DFT results

CdHgSTe (R3m), (11-20) surface, 6.6 Å film by DFT-LDA => electron affinity 4.3 eV
monoclinic ScAl₅N₆ (C2/m, no. 12) by DFT (r2SCAN) => lattice constant a 5.055 Å, lattice constant b 8.771 Å, lattice constant c 5.051 Å, density 4.148 g/cm³, mean distance to the nearest neighbour 2.001 Å, β of the conventional cell 109.4 °
trigonal TiMoS₂Se₂ (P3m1, no. 156), neutral Ti antisite on the Mo site (Ti_Mo), 24-atom host supercell, chemical potentials taken from the elemental phases by MACE-MPA-0 (machine-learned potential) (remark: doubtful: it includes the strain energy of another functional's geometry) => formation energy -1.0 eV
SrZn2Sb2 (P-3m1), (11-20) surface, 9.1 Å film by DFT (PBEsol) => calculated band gap 0.8 eV [experiment: bulk SrZn2Sb2 (P-3m1): band gap 0.27 eV (polycrystal, thermal gap from the Seebeck maximum)]
orthorhombic ordered PbSi₁.₅Ge₂.₅ (Imm2, no. 44) by DFT (r2SCAN) => density 5.766 g/cm³, mean distance to the nearest neighbour 2.465 Å, lattice constant a 4.103 Å, lattice constant b 20.57 Å, lattice constant c 5.883 Å, mean distance from Pb to its 4 nearest neighbours 2.690 Å
MnP-type nickel monosilicide(001) slab, 5.5 Å slab by DFT (PBE) => work function 4.1 eV [experiment: NiSi (Pnma): work function 4.84 eV (approximate value)]
AlSb (F-43m), (110) surface, 6.6 Å film by DFT (r2SCAN) => ionization potential 5.2 eV [experiment: ionisation energy 5.22 eV ((110) face)]
SnGe4Se2Te3 (Cm), (010) surface, 6.2 Å film by DFT (PBEsol) => surface energy 0.4 J/m2
fluorite-type CoSi2 (Fm-3m), (110) surface, 5.6 Å film by DFT (PBEsol) => density of states within about 0.2 eV of the Fermi level 0.480 states/eV per atom
WC-type niobium nitride(112̄0) slab (P6̄m2, no. 187), 7.3 Å slab by DFT (PBE) (remark: doubtful: it includes the strain energy of another functional's geometry) => surface energy 3.0 J/m2
trigonal WMo₂CrN₄ (P3̄m1, no. 164) by DFT-LDA => lowest optical phonon at the zone centre (negative if imaginary) 109.9 cm⁻¹
orthorhombic iron tetraboride (Pnnm, no. 58), C-on-B substitution (C_B) (7-fold site), doped with 12.5% carbon by DFT-LDA => density of states within about 0.4 eV of the Fermi level 0.483 states/eV per atom
hexagonal NbZrN₂(112̄0) slab (P6̄m2, no. 187), 6.1 Å slab by DFT (PBEsol) => surface energy 2.7 J/m2
alpha-tin monoxide (P4/nmm, no. 129), atomically thin sheet, number of layers: 1 by PBE+D3(BJ) => calculated band gap 3.0 eV [experiment: SnO (P4/nmm): optical gap 4.2 eV (nanostructure, 1 layer, electron energy-loss onset)]
tetragonal YRu₂Si₂ (I4/mmm, no. 139), Ge-on-Si substitution (Ge_Si), site fraction 1/10 by DFT (r2SCAN) => density of states within about 0.4 eV of the Fermi level 0.463 states/eV per atom
hexagonal LaPd₅ (P6/mmm, no. 191), neutral La antisite on the Pd site (La_Pd) (6-fold site), supercell size: 36 atoms, chemical potential limit: La-rich by SevenNet-0 (machine-learned potential) => formation energy -1.5 eV
TiAs (P63/mmc) by PW91 => density of states within about 0.2 eV of the Fermi level 0.482 states/eV per atom
rhombohedral ordered Ga₀.₅Al₀.₅N(112̄0) slab (R3̄m, no. 166), 5.9 Å slab by DFT (PBE) => work function 4.7 eV
Bi2Sb2S3Te3, Mg substituting for Bi in a sheet, 1 in 4 by DFT-LDA => calculated widest gap near the Fermi level 0.676 eV, calculated gap between filled and empty levels 0.000 eV
NiAl (R-3m), (11-20) surface, 6.8 Å film by EAM (force field) => surface energy 1.7 J/m2
rhombohedral MgSc₄CdAl₂ (R3̄m, no. 166), neutral Al antisite on the Cd site (Al_Cd), 32-atom simulation cell by DFT (r2SCAN) => density of states within about 0.4 eV of the Fermi level 0.622 states/eV per atom
hexagonal TaNbS₂Se₂ (P6̄m2, no. 187), Sc-on-Nb substitution (Sc_Nb), site fraction 1/4 by PBE+D3(BJ) => lattice constant a 3.392 Å, lattice constant c 12.24 Å, mean distance from the doped site to its 6 nearest neighbours 2.555 Å, change in volume per atom 1.526 %
trigonal CrFeN₂ (P3m1, no. 156), S-on-N substitution (S_N) (next to 1 Cr and 3 Fe), doped with 25% sulfur by WC => density of states within about 0.4 eV of the Fermi level 0.741 states/eV per atom, spin polarisation near the Fermi level -9.04 %, net spin moment of the cell 3.158 μB, largest spin moment on one atom 0.967 μB
CrB-type calcium monosilicide(001) slab, 15.6 Å slab by DFT (r2SCAN) (remark: doubtful: it includes the strain energy of another functional's geometry) => surface energy 0.8 J/m2
cubic indium phosphide(110) slab (F4̄3m, no. 216), 6.3 Å slab by DFT (PBE) => mean distance to the nearest neighbour 2.555 Å, distance between the film's outermost nuclei 4.658 Å, shortest distance between two atoms 2.537 Å
Ta (Im-3m), Au substituting for Ta, 1 in 32 by DFT (PBE) (remark: doubtful: it includes the strain energy of another functional's geometry) => substitution energy -0.4 eV
rhombohedral silver bismuth sulfide(112̄0) slab (R3̄m, no. 166), 8.1 Å slab by DFT (PBE) => mean distance to the nearest neighbour 2.478 Å, distance between the film's outermost nuclei 6.715 Å, shortest distance between two atoms 2.361 Å
trigonal Be₂YTaSi₂ (P3̄m1, no. 164), neutral Ta vacancy (V_Ta), 24-atom host supercell, chemical potentials taken from the elemental phases by DFT (PBEsol) => formation energy 3.0 eV
gamma-tellurium dioxide(001) slab, 8.8 Å slab by HSE06@PBE => calculated smallest direct gap 4.205 eV [experiment: bulk TeO2 (alpha-TeO2 (paratellurite), P41212): smallest direct gap 3.79 eV (powder, diffuse reflectance spectroscopy)]
HfZrO4 (P-4m2) by RPBE => calculated widest gap near the Fermi level 4.246 eV, calculated gap between filled and empty levels 4.246 eV
monoclinic ordered Sn₀.₅Ge₀.₅S (P2₁/m, no. 11) by rev-vdW-DF2 => lattice constant a 4.305 Å, lattice constant b 3.857 Å, lattice constant c 11.02 Å, density 4.636 g/cm³, mean distance to the nearest neighbour 2.520 Å, β of the conventional cell 90.32 °
rhombohedral TiTaCN (R3m, no. 160), P-on-N substitution (P_N), doped with 14.3% phosphorus by DFT (PBEsol) => density of states within about 0.4 eV of the Fermi level 0.337 states/eV per atom